Calculated properties

DFT-LDA predicts that wurtzite zinc monosulfide has a conduction-band effective mass of 0.17 m0. Experimentally, ZnS (P63mc) has an electron mass of 0.28 m_e (experimental value quoted from Madelung's 1992 compilation).
PET-MAD-S 1.6 (machine-learned potential) gives Be2Zn3S4Se [R3m] (+2.4% uniaxial strain along [11-20]) a mean atomic volume of 18.3 Å^3/atom.
PET-OMat-S+D3(BJ) (machine-learned potential) predicts that ZnCr2O4 [I41/amd] (remark: doubtful) has a frequency of the lowest Γ-point optical mode (negative values denote imaginary frequencies) of 179.9 cm⁻¹.
DFT (PBEsol) predicts that HfWO4 [Pmmm] has a density of states within about 0.4 eV of the Fermi energy of 0.486 states/eV per atom.
DFT (PBEsol) gives sodium metatantalate [R3c] a Γ-point frequency of the computational cell's topmost phonon branch of 942.5 cm⁻¹.
DFT (PBE) gives HfFe6Ga6 [Immm] a net spin moment of 0.83 Bohr magnetons per atom.
PET-OMAD-S (machine-learned potential) gives HfTiCN [P3m1] a second-order elastic constant C44 of 100.7 GPa, a Voigt-Reuss-Hill Poisson ratio ν_VRH of 0.261, a polycrystalline longitudinal elastic wave velocity vl of 6.519 km s⁻¹, a transverse elastic wave velocity in the polycrystal of 3.706 km s⁻¹ and a Debye characteristic temperature from elastic data of 555.4 K. Experiment gives HfTiCN (alloy, Fm-3m) a Poisson's ratio of 0.21 (sound velocity).
rSCAN gives ordered BaHf0.5Zr0.5O3 [P4/mmm] (on the lattice of Pb2HfZrO6) a calculated direct band gap of 3.911 eV.